First-principles data

At the evGW0 from r²SCAN level, layered LiCoO2 (R-3m) shows a minimum vertical QP gap in eigenvalue-only self-consistent GW with fixed W (evGW0) of 3.45 eV.
At the r2SCAN level, Cs2Cu3O4 (R-3m) shows a calculated VBM–CBM gap of 1.28 eV.
At the a Pourbaix diagram (r²SCAN+rVV10, with tabulated energies of ions and oxides) level, Bi2Th3O7Te2 (P-3m1) shows a maximum percentage of non-O, non-H atoms lost to dissolution or gas evolution at pH 7 from −0.7 to 0.7 V of 29 %, a volume of O-bearing solid corrosion products normalised to the parent volume where the parent is least stable in the −0.7 to 0.7 V window at pH 7 of 0.5 and a maximum Pourbaix decomposition energy at pH 7 from −0.7 to 0.7 V of 0.33 eV atom⁻¹.
According to r2SCAN, Rh2As (Fm-3m) has a cell volume per atom of 15.4 A^3/atom.